First-principles data

trigonal Tb2O2S (P-3m1) by SevenNet-0 (machine-learned potential) → enthalpy of formation -3.23 eV atom⁻¹ [measured: formation enthalpy = -1763 kJ/mol (powder, average of compiled experimental values)]
trigonal Sn3ZrS7Se (P3m1) by r2SCAN+rVV10 → a-axis length 3.685 angstrom, length of lattice vector c 23.87 angstrom, theoretical density 4.441 g/cm3, average distance from each atom to its closest neighbor 2.584 angstrom
rhombohedral Sb2S2Se (R-3m), 3 GPa by CHGNet 0.3.0+D3(BJ) (machine-learned potential) (remark: doubtful: it relaxed to a cell whose proportions differ from the given one's by over 8%; without LO-TO splitting) → highest phonon wavenumber at q = 0 (without LO–TO splitting) 329 cm⁻¹
tetragonal InAuAg2 (P4/mmm) by DFT (LDA) → near-Fermi-level density of states (DOS, window half-width ≈ 0.2 eV) 0.300 states/eV per atom, average electron speed at the Fermi level 11.73 10⁵ m/s
tetragonal Au2CaGe2 (I4/mmm) by r2SCAN+SOC → average volume per atom 20.3 Å³ per atom [measured: volume = 20.08 Å³/atom (diffraction)]
rhombohedral TiBaO3, under uniaxial strain of -0.8% in the [1-100] direction by DFT-r2SCAN (remark: without LO-TO splitting) → highest phonon wavenumber at q = 0 (without LO–TO splitting) 527 cm⁻¹ [measured: unstrained TiBaO3 (R3m): highest zone-centre phonon = 522 cm⁻¹ (single crystal, Raman scattering)]
cubic TiLi3NaS4 (P-43m) by DFT-HSE06 → theoretical direct gap Eg,dir 3.976 eV
4H-Ag, (0001) in-plane biaxial strain of -1% by PET-OMAD-S (machine-learned potential) → softest optical mode frequency at q = 0 (negative if unstable) 57.98 cm⁻¹
RuP4 (C2221) by DFT-r2SCAN (remark: without LO-TO splitting) → highest phonon wavenumber at q = 0 (without LO–TO splitting) 527 cm⁻¹
monoclinic Sr9P5N (Cm) by BLYP (remark: doubtful: it includes the strain energy of another functional's geometry) → mixing enthalpy with respect to C2/m Sr3N2 and C2/m Sr3P2 42.92 meV/atom
monoclinic ZrAg2K2Se4 (C2/m) by MACE-MPA-0+D3(BJ) (machine-learned potential) → incompressibility 37 GPa
tetragonal Cu2Sc2Sr3O5S2 (I4/mmm) by DFT-PBEsol → enthalpy of formation -2.49 eV atom⁻¹